RbNa3Li4O4 (Pm, #6)
functional: DFT-PBEsol
bulk modulus K: 32 GPa

TaMoN2 (P-3m1, #164), Mn-for-Mo substitution (Mn_Mo), site fraction 1/9
functional: DFT-PBEsol
substitution energy E_sub: 0.78 eV

gallium oxide (R-3, #148)
functional: MACE-MPA-0+D3(BJ) (machine-learned potential)
atomic volume: 10.2 Å³/atom
measured: Ga2O3 (C2/m): volume = 10.44 Å³/atom (273 K, diffraction)

alpha-silicon nitride
functional: revPBE
remark: doubtful: it includes the strain energy of another functional's geometry
ΔHf: -1.01 eV atom⁻¹
measured: formation enthalpy = -828.7 kJ/mol (powder, 298.15 K, fluorine combustion calorimetry)

ordered ZrSi1.5Ge2.5 (I-4m2, #119)
functional: DFT-PBEsol
atomic volume: 23.9 Å³/atom

boron nitride, 2D form
functional: DFT-PBE
ionization potential (IP): 5.82 eV

Hf2SSe2Te (P3m1, #156), As-for-Te substitution (As_Te), site fraction 1/4
functional: PBE+D3(BJ)
remark: doubtful: the average over energy may be far from the value at the Fermi level itself, and can even change the other way
D(E) averaged from about 0.4 eV below to about 0.4 eV above EF: 0.219 states/eV per atom

zinc telluride, (10-10) surface slab, ~11 Å thick, outermost Te replaced by O
functional: DFT-PBEsol
ionization potential (IP): 5.06 eV

2H-niobium disulfide (P6_3/mmc, #194), neutral Nb monovacancy (V_Nb), periodic cell with 24 atoms
functional: rev-vdW-DF2
D(E) averaged from about 0.4 eV below to about 0.4 eV above EF: 0.629 states/eV per atom

B2 TiZn, neutral antisite Zn on the Ti sublattice (Zn_Ti), Zn-rich limit, 32-atom supercell
functional: PET-MAD-S 1.6+D3(BJ) (machine-learned potential)
energy of formation: -0.06 eV

GeSi5 (P3m1, #156), (11-20)-oriented surface, 3.9 Å slab, dangling bonds saturated with H
functional: PW91
electron affinity χ: 2.98 eV

aluminum nitride, (11-20)-oriented surface, slab thickness = 7.8 Å
functional: HSE06@PBE
computed E_gap: 3.95 eV
measured: bulk AlN (2H, P63mc): band gap = 6.2 eV (direct)

Ga10P8SbAs (Pm, #6)
functional: GFN1-xTB (tight binding)
bulk modulus K: 66 GPa

ordered Sc0.75Al0.25N (I4/mmm, #139), C-for-N substitution (C_N) (next to 1 Al and 5 Sc), site fraction 1/16
functional: WC
remark: doubtful
total magnetic moment per cell: 0.466 μB
max. atomic spin moment ms: 0.209 μB

ordered In0.5Al0.5Sb (P3m1, #156), (11-20)-oriented surface, slab thickness = 9.1 Å
functional: DFT-PBEsol
computed direct band gap: 1.250 eV

Sn3SSe2 (P-3m1, #164), (10-10)-oriented surface, slab thickness = 14.4 Å
functional: LAK
ionization potential (IP): 4.36 eV

lanthanum oxyiodide (P4/nmm, #129), 2D form, 2 monolayers
functional: HSE06@PBE
electron affinity χ: 1.87 eV

SrAuSi3 (I4mm, #107), In-for-Au substitution (In_Au), site fraction 1/5
functional: vdW-DF-C09
remark: doubtful: it includes the strain energy of another functional's geometry
substitution energy E_sub: 1.50 eV

TiTaSi2 (R-3m, #166), (11-20)-oriented surface, slab thickness = 7.2 Å
functional: PET-OMat-S (machine-learned potential)
surface energy γ: 1.76 J/m²

PtGeSe (Pca21), (100) surface, 9.0 Å film
functional: DFT-PBEsol
electron affinity χ: 4.74 eV

Hg5SSe2Te2 (R3m, #160)
functional: PET-MAD-S 1.6 (machine-learned potential)
bulk modulus K: 43 GPa

bunsenite (nickel oxide)
functional: DFT-PBEsol
remark: not the ground state
DOS spin polarization near EF: -12.38 %

Hf2Si3C5 (P3m1, #156), neutral Si monovacancy (V_Si) (site 3 of 3), 30-atom cell, chemical potentials of the pure elements
functional: DFT-PBEsol
energy of formation: 7.23 eV

K3TaNb2O9 (P4mm, #99), neutral Nb monovacancy (V_Nb) (site 1 of 2), periodic cell with 30 atoms
functional: DFT-PBE
remark: doubtful
total magnetic moment per cell: 2.941 μB

AuGaSeTe (R3m), (11-20) surface, 6.4 Å film
functional: DFT-PBEsol
surface energy γ: 0.21 J/m²

Cd2Hg2ZnTe5 (Cm), Al substituting for Cd (site 2 of 2), 1 in 6
functional: DFT-PBEsol
unit-cell parameter a: 7.920 Å
b-axis lattice constant: 4.564 Å
lattice parameter c: 18.50 Å
mean dopant-site bond length (CN = 4): 2.662 Å
lattice volume change on a per-atom basis: -0.124 %

La2Ni2Pd2Zn3Ge3 (P-3m1, #164)
functional: DFT-PBE
D(E) averaged from about 0.4 eV below to about 0.4 eV above EF: 0.492 states/eV per atom

alpha-NbPd3
functional: DFT-PBEsol
unit-cell parameter a: 3.879 Å
lattice parameter c: 7.973 Å
volumetric mass density: 11.41 g/cm^3
avg. NN distance rNN: 2.743 Å
minimum distance between any two atoms: 2.743 Å
measured: a = 3.87, c = 7.96 Å (diffraction)

MgZn2CdO4 (Pm, #6)
functional: DFT (LDA)
remark: doubtful: it includes the strain energy of another functional's geometry
enthalpy of mixing ΔH_mix from the Amm2 end members MgZn3O4 and MgCd3O4: 25.79 meV/atom

HfZrSi2O8 (C222, #21)
functional: DFT-r2SCAN
ΔHf: -3.10 eV atom⁻¹

cupric oxide (P4_2/mmc, #131), (101)-oriented surface, slab thickness = 5.1 Å
functional: DFT-PBE
E_vac − EF: 5.58 eV
measured: CuO (C2/c): work function = 5.34 eV (photoelectric threshold of semiconductor, surface possibly not fully clean)

ScInF6 (R-3, #148)
functional: DFT-r2SCAN
highest Γ-point phonon frequency of the simulation cell: 618.6 cm-1
enthalpy of mixing ΔH_mix from the R-3c end members InF3 and ScF3: 1.135 meV/atom